[PBE+D3(BJ)] AlGa₂N₃ in P3m1 (remark: doubtful: it includes the strain energy of another functional's geometry): E_f = -0.78 eV atom⁻¹
[GGA-PBE] Mg₃BeO₄ in P3m1 (remark: doubtful: it includes the strain energy of another functional's geometry): E_f = -2.55 eV atom⁻¹
[DFT-LDA] Sc7GaN8 in Cmmm: E_f = -2.05 eV atom⁻¹
[PET-OMat-S (machine-learned potential)] Co₈Ta₃Ti in P-4m2: E_f = -0.25 eV atom⁻¹
[GGA-PBE] PtCo₃Fe₄ in P4/mmm: E_f = -0.05 eV atom⁻¹
[GGA-PBE] ZrHgNSb in P3m1: E_f = 0.18 eV atom⁻¹
[GGA-PBEsol] Cd₂Si₂As₃I₃ in Cm (remark: doubtful: it includes the strain energy of another functional's geometry): E_f = -0.15 eV atom⁻¹
[r2SCAN+D3(BJ)-ATM] NbKO₃ in C2/m: E_f = -2.69 eV atom⁻¹ [experiment: NbKO3 (orthorhombic perovskite, Amm2): formation enthalpy -1336 kJ/mol (powder, 298 K, oxide melt solution calorimetry with thermochemical cycle)]
[GGA-PBE] HfTiCN in P4/mmm: E_f = -1.45 eV atom⁻¹
[r²SCAN] Mg₆SSe₅ in R3: E_f = -1.50 eV atom⁻¹
[PBE+D4] Cd3S2Se in C2: E_f = -0.58 eV atom⁻¹
[RPBE] Sn₂CuAu in P-6m2 (remark: doubtful: it includes the strain energy of another functional's geometry): E_f = -0.01 eV atom⁻¹
[GGA-PBEsol] Mg₂SiO₄ in Pbam: E_f = -2.81 eV atom⁻¹ [experiment: Mg2SiO4 (forsterite, Pnma): formation enthalpy -2174.4 kJ/mol (298 K, assessed for consistency with phase equilibria)]
[r2SCAN+rVV10] NiCo₂Rh in Pmm2 (remark: doubtful: it includes the strain energy of another functional's geometry): E_f = 0.00 eV atom⁻¹
[PET-MAD-S 1.6+D3(BJ) (machine-learned potential)] W2Se3Te in Imm2: E_f = -0.48 eV atom⁻¹
[PBE+D3(BJ)] In8Te2Se3S3 in P3m1: E_f = -0.45 eV atom⁻¹